First-principles data

Within v2-sregTM, a (110)-oriented tetragonal NiRuY2 surface (space group P4/mmm) (11.9-Å-thick slab) is found to have a theoretical band gap Eg of 0.00 eV.
monoclinic Sn2Pt3Pd5Zr8Ge2Si4 (space group Cm) was studied in AM05, where its theoretical band gap Eg equals 0.68 eV.
a (010)-oriented monoclinic La6PS5 surface (space group C2/m) (6.2-Å-thick slab) was studied in r²SCAN, where its average nearest-neighbour interatomic distance equals 2.889 Å, its extent of the slab's atomic coordinates along the surface normal equals 4.180 Å and its separation of the closest pair of atoms equals 2.822 Å.
Within MVS, a (010) film of Ca6Pt5Ag (about 7 Å thick ({110} on the underlying cubic axes), with Mg for the outermost Ca) (remark: doubtful) is found to have an electronic density of states near the Fermi level (within about 0.2 eV) of 0.349 states/eV per atom.
Within r2SCAN+rVV10, Ir3Si (space group I4/mcm) is found to have an electronic density of states near the Fermi level (within about 0.4 eV) of 0.540 states/eV per atom.
Neutral gold on the bismuth site in monoclinic BiAgAuSe3 (space group P2_1/m) (24-atom cell, μi = μi(pure element)) was studied in r2SCAN+rVV10 (remark: doubtful: it includes the strain energy of another functional's geometry), where its defect formation enthalpy ΔHf equals 1.62 eV.
cubic Li8SO3 (space group Pm-3m) was studied in optB88-vdW (remark: doubtful: the cell and its end members may not have kept one structure), where its formation energy referenced to the Fm-3m phases of Li2S and Li2O equals 107.1 meV atom⁻¹.
Neutral phosphorus on the selenium site (site 3 of 3) in rhombohedral La8P3Se5 (space group R-3m) (32-atom supercell) was studied in GGA-PBEsol, where its electronic density of states near the Fermi level (within about 0.4 eV) equals 0.413 states/eV per atom.
Within GGA-PBEsol, HfTiVSi2Ge (space group Pmmn) is found to have a formation enthalpy of -0.44 eV per atom.
Within r2SCAN+SOC, the (10-10) surface of MgYRh (space group P-62m) (12.5 Å film) is found to have an electronic density of states near the Fermi level (within about 0.2 eV) of 0.424 states/eV per atom.
a (001)-oriented monoclinic AlIn2 surface (space group C2/c) (11.1-Å-thick slab) was studied in GGA-PBEsol, where its surface energy σ equals 0.60 J/m^2.
Within HSE, CsCuS4 (space group P212121) is found to have a unit-cell parameter a of 5.299 Å, a unit-cell parameter b of 9.100 Å and a c-axis length of 13.90 Å. When it is measured, a = 5.25, b = 8.709, c = 13.45 Å (diffraction, on the paper's own axes).